Simulation summary

## MnCo3 (space group P4/mmm)
PBE results
net magnetization: 2.04 μB/atom
experiment: Co0.75Mn0.25 (alloy, Fm-3m): saturation moment per atom = 0.5 μB (magnetisation)

## Fe2STe (space group P-6m2)
PBE results
net magnetization: 1.13 μB/atom